When RuTa (P4/mmm) is measured, the volume is 15.96 Å³/atom (diffraction). DFT (LDA) predicts that tetragonal RuTa (compare: elements) has a volume in LDA of 15.17 Å³ per atom and a formation energy in LDA of -0.279 eV per atom.
rev-vdW-DF2 predicts that ZrTiTe4 (space group P2/m) has a volume of 28.2 Å³ per atom.
DFT (r2SCAN) gives Ag6MgZn6 (space group #71) a density of 8.40 g/cm³, an energy above competing phases of 9 meV/atom, a cohesive energy of 2.20 eV/atom and a states at Fermi level of 0.27 per eV per atom.
r2SCAN+rVV10 gives In3La5 (space group #140) an elongation of the equilibrium shape of 1, a flatness of the equilibrium shape of 1.072, a share of the equilibrium shape on its main form of face of 37 %, a mean surface energy of the equilibrium shape of 0.99 J/m², a formation energy of a 5 nm particle of -0.296 eV per atom and a sphericity of the equilibrium shape of 0.97.
DFT (r2SCAN) predicts that BiGa24Nb7 (space group #123) has a shear modulus of 71 GPa and a Young's modulus of 178 GPa.
r2SCAN+rVV10 predicts that CaZn5 (space group #191) has a volume of 16.8 Å³ per atom.
r2SCAN+rVV10 predicts that Ge2Rh3Sr (space group #191) has a magnetic moment of 0.00 μB per atom.
r2SCAN+rVV10 predicts that InNi2O6Sb (space group #146) has a magnetic moment of 0.00 μB per atom.
DFT (r2SCAN) predicts that Y7TaSi8O28 (space group P1) has a density of 4.38 g/cm³, an energy above competing phases of 59 meV/atom and a cohesive energy of 6.87 eV/atom.
r2SCAN+rVV10 predicts that CuLaSeTe(111) surface (space group #14) has a surface energy of 0.72 J/m².
DFT (r2SCAN) gives GeN2Zr4(023) surface (space group #63) a surface energy of 1.87 J/m².
DFT (r2SCAN) predicts that Al2Ga2Mn3(112) surface (space group #12) (remark: on (112), next to Al and Mn) has an energy of H2O's fragments side by side in r2SCAN of -1.00 eV.